Simulation summary

1. spinel Y$_{2}$CdSe$_{4}$: hybrid DFT (HSE06) calculated energy band gap 1.49 eV
2. Ho2NiCuSb2 in P-4m2: DFT (PBEsol) volumetric mass density 9.32 g/cc, Fermi-level density of states 0.30 per eV per atom
3. ZnP$_{2}$H$_{2}$ in No. 1: hybrid DFT (HSE06) calculated energy band gap 2.82 eV
4. GaAs-based alloy (GaP fraction: 10%, dopant: Be, doping level: 10^16.91/cm³, growth temp.: 670 °C, anion share: 0.1): VASP (PBEsol with hybrid band edges) log₁₀(p/cm⁻³) 16.89, log10 of the compensating charge concentration in cm⁻³ 12.05, decimal logarithm of the solubility in atoms per cubic centimetre 19.01, dopant supersaturation -0.785 eV
5. potassium lanthanum sulfide KLaS$_{2}$ in No. 166: DFT (r2SCAN) formation energy -2.21 eV per atom
6. titanium niobium sulfide TiNb$_{6}$S$_{8}$ in No. 10: DFT (r2SCAN) volume 16.5 Å^3/atom
7. silicon containing 4×10¹³ gallium atoms/cm³ and strained by +0.6%: VASP (r²SCAN) (remark: the next with an even envelope) spacing to the next energy level 30.4 meV
8. radium thorium nitride RaThN$_{2}$ in No. 166: DFT (r2SCAN) volumetric mass density 9.74 g/cc, E$_{coh}$ 5.50 eV per atom
9. intermetallic CsPd$_{3}$Tl$_{2}$ in No. 164: r²SCAN+rVV10 formation energy -0.17 eV per atom
10. K2NiF4-type Ca$_{2}$SiO$_{4}$, (001)-oriented surface: DFT (r2SCAN) ionization potential 4.07 eV
11. Cd3(OH)6·2H2O in C2/m: r²SCAN+rVV10 calculated minimum direct band gap 2.71 eV
12. Ca$_{6}$AlSbO$_{2}$ in No. 225, (211)-oriented surface: DFT (r2SCAN) electron work function 2.53 eV
13. barium rhodium boride Ba$_{2}$Rh$_{5}$B$_{4}$ in No. 70, (115)-oriented surface: DFT (r2SCAN) electron work function 2.52 eV
14. lithium aluminum telluride LiAlTe$_{2}$ in No. 115: r²SCAN+rVV10 volume 29.3 Å^3/atom
15. tetragonal LiYO$_{2}$ in No. 141: rev-vdW-DF2 magnetization M 0.00 μ_B/atom
16. AuCu3-type YIn$_{3}$: r²SCAN+rVV10 volume 24.1 Å^3/atom; vs expt.: volume 24.33 Å³/atom (diffraction)